First-principles data

NaBeSb (P63/mmc, #194) (-0.8% (0001) biaxial strain) was studied in GW (G₀W₀@PBE), where its calculated minimum direct energy gap equals 2.187 eV.

Experimentally, WSSe (alloy, P63/mmc) has an optical gap of 1.77 eV (1 layer, micro-photoluminescence peak). WSSe (P3m1, #156) (+2.4% (0001) biaxial strain) was studied in HSE06@PBE, where its calculated minimum direct energy gap equals 1.422 eV.

GeC (P63/mmc, #194) was studied in HSE06@PBE, where its calculated minimum direct energy gap equals 1.077 eV.

TiSnO4 (P21, #4) was studied in r²SCAN, where its calculated minimum direct energy gap equals 3.307 eV.

NaAg4Br5 (C2/m, #12) (+1.6% (001) biaxial strain) was studied in GFN1-xTB (tight binding), where its calculated minimum direct energy gap equals 2.221 eV.

ordered Mg0.5Zn0.5Se (P3m1, #156) (-1.6% (0001) biaxial strain) was studied in MS2, where its calculated minimum direct energy gap equals 2.168 eV.

Within HSE06@PBE, Sn2HfZrO6 (Fm-3m, #225) is found to have a calculated minimum direct energy gap of 2.735 eV.

Within PBE, Pb4Sn2Bi2O13 (Imm2, #44) is found to have a calculated minimum direct energy gap of 1.232 eV.